{"formula": "C10H22O4SeSn2", "sg": "P-1", "xc": "r²SCAN+rVV10", "bulk modulus [GPa]": 12}
{"formula": "europium cadmium antimonide (EuCd2Sb2)", "sg": "P-3m1", "xc": "r²SCAN+rVV10", "bulk modulus [GPa]": 46}
{"formula": "SnP2O7", "sg": "Pa-3", "xc": "r2SCAN meta-GGA", "bulk modulus [GPa]": 117}
{"formula": "TaFeIrAl intermetallic", "sg": "F-43m", "xc": "r2SCAN meta-GGA", "bulk modulus [GPa]": 226}
{"formula": "calcium nickel nitride (Ca6NiN5)", "sg": "P63/mcm", "xc": "r2SCAN meta-GGA", "bulk modulus [GPa]": 85}
{"formula": "LaIrBN", "sg": "P4/nmm", "xc": "r2SCAN meta-GGA", "bulk modulus [GPa]": 192}
{"formula": "NiGeS", "sg": "Pca21", "xc": "r2SCAN meta-GGA", "bulk modulus [GPa]": 125}
{"formula": "Ba3SrGa3 intermetallic", "sg": "P63/mmc", "xc": "r2SCAN meta-GGA", "bulk modulus [GPa]": 23}
{"formula": "Cs2TeOF4", "sg": "Cmcm", "xc": "r2SCAN meta-GGA", "bulk modulus [GPa]": 21}
{"formula": "calcium nickel fluoride (CaNiF4)", "sg": "C2/c", "xc": "r²SCAN+U", "bulk modulus [GPa]": 94}
{"formula": "B2 YbTl", "xc": "r2SCAN meta-GGA", "bulk modulus [GPa]": 46}
{"formula": "Mg3Pd intermetallic", "sg": "P63cm", "xc": "r2SCAN meta-GGA", "bulk modulus [GPa]": 64}
{"formula": "VCrP4", "sg": "Cm", "xc": "r2SCAN meta-GGA", "bulk modulus [GPa]": 161}
{"formula": "Y6FeIn2", "sg": "P-62m", "xc": "r2SCAN meta-GGA", "bulk modulus [GPa]": 54}
{"formula": "NiTeO4", "sg": "Imma", "xc": "r²SCAN+U", "bulk modulus [GPa]": 84}
{"formula": "magnesium zinc fluoride (MgZn2F6)", "sg": "P42/mnm", "xc": "r2SCAN meta-GGA", "bulk modulus [GPa]": 113}
{"formula": "Tl2ZnGeTe4", "sg": "I-42m", "xc": "r²SCAN+rVV10", "bulk modulus [GPa]": 29}
{"formula": "titanium palladium aluminum antimonide (Ti2Pd2AlSb)", "sg": "I-42d", "xc": "r2SCAN meta-GGA", "bulk modulus [GPa]": 131}
{"formula": "VSiP", "sg": "C2/m", "xc": "r2SCAN meta-GGA", "bulk modulus [GPa]": 180}
{"formula": "Mg4NiZn intermetallic", "sg": "I4/mcm", "xc": "r2SCAN meta-GGA", "bulk modulus [GPa]": 56}
{"formula": "CuFeF6", "sg": "R-3", "xc": "r²SCAN+U", "bulk modulus [GPa]": 34}
{"formula": "Ba4AgGa intermetallic", "sg": "P4/mmm", "xc": "r²SCAN+rVV10", "bulk modulus [GPa]": 17}
{"formula": "yttrium silver sulfide (YAgS2)", "sg": "P3m1", "xc": "r2SCAN meta-GGA", "bulk modulus [GPa]": 66}
{"formula": "YZn intermetallic", "sg": "Pnma", "xc": "r2SCAN meta-GGA", "bulk modulus [GPa]": 63, "observed": "YZn (Pm-3m): bulk modulus 64.2 GPa (single crystal, from single-crystal elastic constants)"}
{"formula": "Ta3NbS8", "sg": "R-3m", "xc": "r²SCAN+rVV10", "bulk modulus [GPa]": 47}
{"formula": "ordered SrTa0.5Nb0.5O3", "sg": "Fm-3m", "xc": "r2SCAN meta-GGA", "bulk modulus [GPa]": 193}
{"formula": "HfNiIrPt intermetallic", "sg": "Pmmm", "xc": "r2SCAN meta-GGA", "bulk modulus [GPa]": 244}
{"formula": "barium platinum phosphide (Ba2Pt8P)", "sg": "Amm2", "xc": "r2SCAN meta-GGA", "bulk modulus [GPa]": 144}
{"formula": "spinel CdCr2S4", "sg": "Fd-3m", "xc": "r2SCAN meta-GGA", "bulk modulus [GPa]": 89}
{"formula": "zinc aluminum selenide (Zn3Al2Se6)", "sg": "R3", "xc": "r2SCAN meta-GGA", "bulk modulus [GPa]": 46}
{"formula": "hafnium oxide (Hf6O)", "sg": "R-3", "xc": "r2SCAN meta-GGA", "bulk modulus [GPa]": 135}
{"formula": "BaAg6Se4", "sg": "I4/mmm", "xc": "r2SCAN meta-GGA", "bulk modulus [GPa]": 57}